Formula; Space group; Case; Theory; Remark; Calculated smallest direct gap [eV]; measured
ordered Cd0.5Zn0.5S; P-4m2, #115; on the lattice of CdZnSe2; mBJ; -; 2.816; -
ZnSiN2; P3m1, #156; +2.25% shear strain between [11-20] and [1-100]; DFT (PBE); -; 0.560; -
LiNbO3-type ZnSnO3; R3c; -; HSE06@PBE; -; 3.068; band gap = 3.4 eV
HfGeSi4N8; Pm, #6; -; HSE03; -; 3.992; -
ordered Ga0.25Al0.75N; Pm, #6; +1.2% uniaxial strain along [100]; DFT (PBEsol); -; 3.370; Ga0.25Al0.75N (alloy, wurtzite, P63mc): band gap = 5.25 eV (film, 300 K, deep-UV photoluminescence)
ordered Ge0.25Si0.75O2; C2/m, #12; +1% biaxial strain in the (100) plane; DFT-LDA; -; 3.272; -
TaNb2SbO10; Pm, #6; -; hybrid DFT (HSE06); -; 3.665; -
Sr2CaF6 (strontium calcium fluoride); Immm, #71; -; DFT (PBEsol); -; 7.028; -
PbHg6S7 (lead mercury sulfide); R3m, #160; -; DFT-LDA; doubtful: the gap is so narrow that the bands may be crossed or inverted; 0.042; -
As2Se3; C2/m, #12; -; HSE06@PBE; -; 1.119; As2Se3 (phase not stated): smallest direct gap = 2.0 eV (single crystal, 300 K, optical absorption)
ordered ZnS0.5Se0.5; P-4m2, #115; -; HSE06@PBE; -; 2.680; -
HfSn3O8 (hafnium tin oxide); P2/m, #10; -; PBE0@PBE; -; 4.106; -
BaSrHf2O6; P4/mmm; at 3 GPa; DFT-LDA; -; 3.752; -
ordered AlP0.5Sb0.5; P3m1, #156; -; DFT-LDA; doubtful: the gap is so narrow that the bands may be crossed or inverted; 0.109; -
rhombohedral BaTiO3; R3m, #160; at 15 GPa; B3LYP; -; 3.718; BaTiO3 (tetragonal, P4mm) at ambient pressure: smallest direct gap = 3.13 eV (single crystal, 298 K, from k^2 extrapolation, optical absorption edge)
α-GaAsO4; P3121; +1% biaxial strain in the (0001) plane; HSE06@PBE; -; 4.969; -
KLaTi2O6 (potassium lanthanum titanium oxide); I-42m, #121; -; GW (G₀W₀@PBEsol); -; 3.497; -
ordered Hf0.5Zr0.5S2; P4/nbm, #125; -; DFT-LDA; -; 0.560; -
ordered Sb2S0.5Te2.5; Pm, #6; -; PBEsol+D3(BJ); doubtful: the gap is so narrow that the bands may be crossed or inverted; 0.199; -
ordered Mg0.75Zn0.25O; R-3m, #166; -; DFT (PBE); -; 2.991; -
α-LiAlO2; R-3m; at 3 GPa; HSE06@PBE; -; 8.337; -
In2AlSb3 (indium aluminum antimonide); I-4m2, #119; -; DFT (r2SCAN); -; 0.698; -
wurtzite HgS; -; -; hybrid DFT (HSE06); -; 0.153; HgS (red HgS, P3121): band gap = 2.1 eV
ZrSSe; P21/m, #11; on the lattice of SnSSe; PBE+D3(BJ); -; 0.671; -
cubic perovskite RbPbI3; -; -; hybrid DFT (HSE06); -; 1.994; -
Li2YBiS4 (lithium yttrium bismuth sulfide); C2/m, #12; -; PBE0@PBE; -; 3.816; -
Rb2SnF6 (rubidium tin fluoride); P-3m1, #164; -; HSE06@PBE; -; 7.492; -
Li7TaO6; R3; +1% biaxial strain in the (0001) plane; HSE06@PBE; -; 6.514; -
rocksalt SrTe; Fm-3m, #225; -1% uniaxial strain along [111]; GW (G₀W₀@PBE); -; 3.643; unstrained SrTe (Fm-3m): smallest direct gap = 3.6 eV (optical spectroscopy)
BiSbS2I2; Pmn21, #31; -; GW (G₀W₀@PBE); -; 2.279; -
ordered Zr0.5Ti0.5O2; Cmmm, #65; +4.5% shear strain between [100] and [010]; r2SCAN+rVV10; -; 2.677; unstrained Zr0.5Ti0.5O2 (alloy, Pbcn): band gap = 3.65 eV (diffuse reflectance at room temperature)
ScGaO3 (scandium gallium oxide); C2/m, #12; -; DFT (r2SCAN); -; 3.917; -